Simulation summary

Formula; Symmetry; Case; lab value; Functional; Remark; Result
Na2MnSnBr6; R3; -; -; HISS; -; largest on-site spin moment 4.699 Bohr magnetons
AlB2PAs2; Imm2; +3.6% [010] uniaxial strain; -; PBEsol; without LO-TO splitting; top zone-centre optical mode 661 cm^-1
SnCdS2; P4/mmm; -; -; HSE06; -; N(E) within ~0.2 eV of E_F 0.116 states/eV per atom
Heusler MgNi2In; Fm-3m; -; -; LDA; -; "N(E) within ~0.2 eV of E_F 0.592 states/eV per atom; average v_F 5.786 10⁵ m/s"
ScInAlN3; P3m1; -; -; PBEsol on HSE06 bands+SOC; -; "μ_h (⊥ c, 300 K) 45.69 cm2/V·s; μ_h,c (300 K) 167.5 cm2/V·s; μ_p (∥ strained plane, avg., 300 K) 45.69 cm2/V·s; hole mobility perpendicular to the strained plane at 300 K 167.5 cm2/V·s"
AgCr2BiCl8; I422; -; -; EV93; "not the ground state; doubtful"; hole effective mass (harmonic mean over directions) 4.220 m0
ordered In0.5Al0.5P0.5As0.5; P3m1; -3% [1-100] uniaxial strain; -; DSH; -; calculated E_g^dir 2.018 eV
La3Y2LuSe3S3; Cm; -; -; r²SCAN+SOC; -; enthalpy of formation -2.24 eV per atom
Ni2Ge3O8; C2/m; -; -; PBEsol; doubtful; electron effective mass 3.76 m0
ordered Rb0.5K0.5LiTe; P4mm; -; -; PBEsol; doubtful; hole effective mass (harmonic mean over directions) 0.762 m0
ordered In0.25Al0.75N; P3m1; +2% [0001] uniaxial strain; -; HSE06; -; calculated bandgap energy 2.37 eV
magnesium hexafluorostannate; Fm-3m; at a pressure of 8 GPa; -; HSE06; -; calculated bandgap energy 8.11 eV
BaAlGaO4; Cc; -; -; HSE06; -; calculated bandgap energy 5.27 eV
BaNiO3; P63mc; +1% biaxial strain in the (0001) plane; -; r²SCAN; doubtful; "lowest zone-center optical phonon frequency (negative if imaginary) 27.23 cm^-1; orientationally averaged electronic relative permittivity ε_r,∞ 5.484; isotropically averaged refractive index n(λ → ∞) 2.342"
CuPS4; P-1; -; -; GW (G0W0 from r²SCAN); -; calculated bandgap energy 2.10 eV
ordered ZnSe0.75Te0.25; I-42m; -; -; WC+SOC; -; hole effective mass (harmonic mean over directions) 0.163 m0
VSi; Pnma; -; -; r²SCAN-L; -; N(E) within ~0.2 eV of E_F 0.833 states/eV per atom
Ba4RhAsBrCl; P2/m; -; -; PBEsol; -; "polycrystalline transverse sound velocity 1.781 km/s; Debye temperature from elastic constants 181.8 K"
CaZnGa2Al; I-4m2; biaxially strained by +3% in the (001) plane, cell otherwise fixed; -; PBEsol; -; lowest zone-center optical phonon frequency (negative if imaginary) 70.70 cm^-1
LiZnPO4; I-4; -; LiZnPO4 (Cc): volume = 12.02 Å³/atom (diffraction); r²SCAN+rVV10; -; cell volume per atom 11.6 A^3/atom
Y2CN2O2; P-3m1; under +6.75% shear between [11-20] and [1-100]; -; optB88-vdW; -; "energy relative to the unstrained structure 9.558 meV atom⁻¹; stress in shear 3.209 GPa"
HgGa2Se2; R-3m; -; -; PET-OMat-S (machine-learned potential); "doubtful: it relaxed to a cell whose proportions differ from the given one's by over 8%; without LO-TO splitting"; top zone-centre optical mode 294 cm^-1
In4N3As; Pmm2; -; -; optB88-vdW; -; enthalpy of formation 0.03 eV per atom
TiCo3Ga4; P4/mmm; -; -; HSE06; -; "C33 248.4 GPa; C44 125.2 GPa; ν_H 0.255; polycrystalline P-wave velocity 6.082 km/s; polycrystalline transverse sound velocity 3.489 km/s; Debye temperature from elastic constants 497.6 K"